Compound & Space group & System & Method & Mean atomic volume [Å³ per atom] & experiment \\
\hline
BaMn$_2$As$_2$ (barium manganese arsenide) & I4/mmm & spins alternating (110) planes & DFT-PBE & 22.8 & - \\
Mo5 N6 Ta1 & C2/m & -1.2% uniaxial strain along [010] & PET-MAD-S 1.6 (machine-learned potential) & 10.1 & - \\
GeSiO4 & Cmmm & - & DFT-r2SCAN & 8.5 & - \\
Ge3 Mo1 Si5 W3 & P4mm & -1.2% biaxial strain in the (001) plane & DFT-PBEsol & 13.7 & - \\
Bi2 Ge1 Se1 Te3 & R3m & - & vdW-DF & 36.0 & - \\
Co3O4 & Fd-3m & +1.5% biaxial strain in the (001) plane & CHGNet 0.3.0 (machine-learned potential) & 9.7 & unstrained Co3O4 (Fd-3m): volume 9.37 Å³/atom (diffraction) \\
Al1 Ga2 In2 N5 & R3m & +2% uniaxial strain along [11-20] & PET-OMat-S (machine-learned potential) & 10.9 & - \\
N4 Sc3 Ti1 & Pm$\bar{3}$m & - & WC & 10.7 & - \\
C3 Nb2 Ta1 & Immm & - & PET-OMat-S (machine-learned potential) & 11.4 & - \\
hexagonal molybdenum phosphide & - & -1.5% biaxial strain in the (0001) plane & DFT-PBE & 14.2 & unstrained MoP (P-6m2): volume 14.35 Å³/atom (diffraction) \\
2H-tungsten diselenide & - & +1.2% biaxial strain in the (0001) plane & GFN1-xTB (tight binding) & 19.2 & unstrained WSe2 (P63/mmc): volume 20.15 Å³/atom (diffraction) \\
O4 Ta1 W1 & I$\bar{4}$m2 & - & vdW-DF-C09 & 11.1 & - \\